Calculated properties

1. Ba4Zn4SiGePb2 (space group Imm2): SevenNet-l3i5 (machine-learned potential) formation enthalpy -0.4 eV atom⁻¹
2. PbGe3 (space group R3m): rMS-RPBEl (remark: doubtful: it includes the strain energy of another functional's geometry) formation enthalpy 0.2 eV atom⁻¹
3. N2S3O2 (space group C2/c): rVV10 formation enthalpy -0.2 eV atom⁻¹
4. LaCu2Au (space group P4/mmm): r2SCAN+D3(BJ)-ATM+SOC formation enthalpy 0.0 eV atom⁻¹
5. Ba2Au2CoO2Se2 (space group I4/mmm): r2SCAN meta-GGA (remark: doubtful) formation enthalpy -1.3 eV atom⁻¹
6. In3Ga2Al2P7 (space group R3m): MS1 (remark: doubtful: it includes the strain energy of another functional's geometry) formation enthalpy -0.4 eV atom⁻¹
7. In7P3As3Sb (space group R3m): DFT-LDA (remark: doubtful: it includes the strain energy of another functional's geometry) formation enthalpy -0.2 eV atom⁻¹
8. Sr2Au4ZnGaIn2 (space group C222): SOGGA formation enthalpy -0.5 eV atom⁻¹
9. Ag2CdHfSe2Te2 (space group Fmm2): AM05 (remark: doubtful: it includes the strain energy of another functional's geometry) formation enthalpy -0.4 eV atom⁻¹
10. InGaAlP3 (space group Cm): PET-OMAD-S+D3(BJ) (machine-learned potential) formation enthalpy -0.3 eV atom⁻¹
11. Zr2MoPd (space group P4/mmm): HSE06 hybrid DFT formation enthalpy -0.5 eV atom⁻¹
12. Ti3Al (space group P63/mmc): MS2 (remark: doubtful: it includes the strain energy of another functional's geometry) formation enthalpy -0.3 eV atom⁻¹ [experiment: formation enthalpy -100 kJ/mol]